Computed values

formula	symmetry	case	expt.	functional	remark	energy of formation [eV/atom]
zinc-blende aluminium phosphide	F-43m, #216	-	formation enthalpy -166.5 kJ/mol (single crystal, 298 K)	rSCAN	-	-0.78
PtNi<sub>3</sub>Ge<sub>2</sub>Si<sub>2</sub>	Pm, #6	-	-	PBE	-	-0.43
InLiO	P4/mmm, #123	-	-	LDA	-	-1.36
LiBiTi<sub>2</sub>O<sub>6</sub>	Pmm2, #25	-	-	PBE	-	-2.48
AuRuC<sub>2</sub>O<sub>6</sub>	R-3, #148	-	-	r2SCAN	doubtful: it includes the strain energy of another functional's geometry	-0.90
CaFeCoSb<sub>2</sub>	I-4m2, #119	-	-	PET-OMat-S (machine-learned potential)	not the ground state	-0.25
Co<sub>2</sub>Ni<sub>2</sub>B<sub>3</sub>	C2/c, #15	-	-	PBE	-	-0.29
AuAg9In2	P4/mmm	-	-	PBEsol	-	-0.06
Mg4PI5	P-62m	-	-	PET-OMAD-S (machine-learned potential)	-	-0.93
In<sub>6</sub>Al<sub>2</sub>N<sub>7</sub>As	Cm, #8	-	-	PET-OMat-S (machine-learned potential)	-	-0.15
LaFe<sub>2</sub>SbO<sub>6</sub>	R32, #155	-	-	r2SCAN	not the ground state; doubtful: it includes the strain energy of another functional's geometry	-1.99
Mn<sub>3</sub>Co<sub>3</sub>Pt<sub>2</sub>	P4mm, #99	-	-	PET-OMat-S (machine-learned potential)	not the ground state	-0.09
Ba3WO6	Fm-3m	-	-	vdW-DF	-	-2.91
Ca<sub>2</sub>TiMnO<sub>6</sub>	P4/mmm, #123	-	-	PBEsol	not the ground state; doubtful: it includes the strain energy of another functional's geometry	-2.77
WGeO4	P4/mmm	-	-	PBE	doubtful: it includes the strain energy of another functional's geometry	-1.38
TiSi2	Immm	-	TiSi2 (Fddd): formation enthalpy -171 kJ/mol (solute-solvent drop calorimetry)	PBEsol	-	-0.50
Zr<sub>2</sub>OsCo<sub>3</sub>	R-3m, #166	-	-	MACE-MPA-0 (machine-learned potential)	-	-0.34
ordered W<sub>0.5</sub>Mo<sub>0.5</sub>S<sub>2</sub>	P-6m2, #187	-	-	rSCAN	doubtful: it includes the strain energy of another functional's geometry	-0.98
Sc<sub>3</sub>SnN	Pm-3m, #221	-	-	PET-OMat-S (machine-learned potential)	-	-1.19
MgPbO<sub>2</sub>	P4mm, #99	-	-	rev-vdW-DF2	-	-1.85
Pb<sub>3</sub>Hf<sub>2</sub>O<sub>7</sub>	I4/mmm, #139	-	-	PBEsol	-	-2.26
L12 YPd<sub>3</sub>	-	-	formation enthalpy -316 kJ/mol (direct synthesis calorimetry)	AM05	-	-0.84
HfWTe<sub>8</sub>	P422, #89	-	-	revTPSS	doubtful: it includes the strain energy of another functional's geometry	-0.29
GeSb2S4	-	sheet	-	LDA	-	-0.26